When tetragonal Na4SnSe4 (space group P-42_1c, tetragonal) is calculated with HSE06 hybrid DFT, the computed energy band gap is 2.48 eV. When Na4SnSe4 (tetragonal) is measured, the band gap is 2.17 eV (single crystal).
When half-Heusler ThPtSn is calculated with DD-r2SCANH with spin-orbit coupling, the computed energy band gap is 0.92 eV.
When InSe (space group C2/m) is calculated with HSE06 hybrid DFT, the computed energy band gap is 1.83 eV. In experiments on InSe (phase not stated), the band gap is 1.23 eV (single crystal, 298 K, indirect).
When CrVO4-type GaPO4 is calculated with HSE06 hybrid DFT, the computed energy band gap is 5.40 eV. In the lab, GaPO4 (P3121) shows a band gap of 7.1 eV.
When scheelite SmVO4 is calculated with HSE06 hybrid DFT (remark: 4f levels left out), the computed energy band gap is 4.50 eV.
We ran HSE06 hybrid DFT on orthorhombic IrAsS (space group Pmn2_1, orthorhombic) and found that its computed energy band gap is 1.73 eV.
When Li2HfI6 (space group R-3) is calculated with DD-r2SCANH with spin-orbit coupling, the computed energy band gap is 3.35 eV.
When orthorhombic Lu2S3 (space group Pnma, orthorhombic) is calculated with HSE06 hybrid DFT, the computed energy band gap is 1.42 eV. Measurements on Lu2S3 (R-3c) find a band gap of 3.44 eV (295 K, optical absorption edge).
We ran HSE06 with spin-orbit coupling on orthorhombic SrCaPb (space group Pnma, orthorhombic) and found that its computed energy band gap is 0.41 eV.
When PbFCl-type LaSeF (space group P4/nmm, tetragonal) is calculated with r2SCAN meta-GGA, the computed energy band gap is 1.65 eV. Experiment gives it a band gap of 2.2 eV.
We ran DFT (PBEsol) on orthorhombic ScSn5 (space group Cmcm, orthorhombic) and found that its computed energy band gap is 0.00 eV.
We ran HSE06 hybrid DFT on B2 CsH and found that its computed energy band gap is 3.62 eV. As measured, CsH (Fm-3m) has a band gap of 4.4 eV (at zero pressure).
When Re2RuB (space group Cmc21) is calculated with r2SCAN meta-GGA, the computed energy band gap is 0.00 eV.
We ran r2SCAN meta-GGA on NaBa2WO5(OH) (space group Cm) and found that its computed energy band gap is 3.80 eV.
We ran HSE06 hybrid DFT on orthorhombic CsLuCdSe3 (space group Cmcm, orthorhombic) and found that its computed energy band gap is 3.08 eV.
When tetragonal MgIn2Te4 (space group I-42m, tetragonal) is calculated with an optimally tuned hybrid with spin-orbit coupling, the computed energy band gap is 1.55 eV.
We ran HSE06 hybrid DFT on MgIn2Se4 (space group Imma) and found that its computed energy band gap is 0.96 eV.
We ran r2SCAN+rVV10 on rhombohedral PbZrO3 (space group R3c, rhombohedral) and found that its computed energy band gap is 3.44 eV.
When rhombohedral SrPbSeS (space group R3m, rhombohedral) is calculated with HSE06 hybrid DFT, the computed energy band gap is 2.27 eV.
We ran r2SCAN+rVV10 on rhombohedral Sc4AgC2I (space group R-3m, rhombohedral) and found that its computed energy band gap is 0.00 eV.
We ran HSE06 hybrid DFT on orthorhombic Pb(OH)I (space group Pnma, orthorhombic) and found that its computed energy band gap is 3.68 eV.
We ran r2SCANh on Na2RuONCl5 (space group Pmn21) and found that its computed energy band gap is 3.18 eV.
When orthorhombic SnCl2 (space group Pnma, orthorhombic) is calculated with HSE06 hybrid DFT, the computed energy band gap is 3.70 eV. In the lab, it shows a band gap of 3.9 eV (300 K, diffuse reflectance).
When orthorhombic MgB4 (space group Pnma, orthorhombic) is calculated with GW (G0W0 from r2SCAN), the computed energy band gap is 0.79 eV.
We ran r2SCAN meta-GGA on monoclinic CaSc2S4 (space group C2/m, monoclinic) and found that its computed energy band gap is 1.66 eV.
We ran r2SCAN meta-GGA on K2Si4O9 (space group P-3) and found that its computed energy band gap is 5.23 eV.
We ran HSE06+D3 on monoclinic LaHgI5 (space group C2/m, monoclinic) and found that its computed energy band gap is 2.16 eV.
When tetragonal Rb2PtI4 (space group P4/mmm, tetragonal) is calculated with HSE06 hybrid DFT, the computed energy band gap is 2.30 eV.
We ran r2SCAN+rVV10 on YIn3Te4 (space group Pm-3m) and found that its computed energy band gap is 0.00 eV.
When monoclinic Na2AgSbS3 (space group Cm, monoclinic) is calculated with DD-r2SCANH with spin-orbit coupling, the computed energy band gap is 3.34 eV.
When Ti3MoB2 (space group Amm2) is calculated with r2SCAN meta-GGA, the computed energy band gap is 0.00 eV.
When trigonal AlBS3 (space group P-31m, trigonal) is calculated with r2SCAN+D4, the computed energy band gap is 0.67 eV.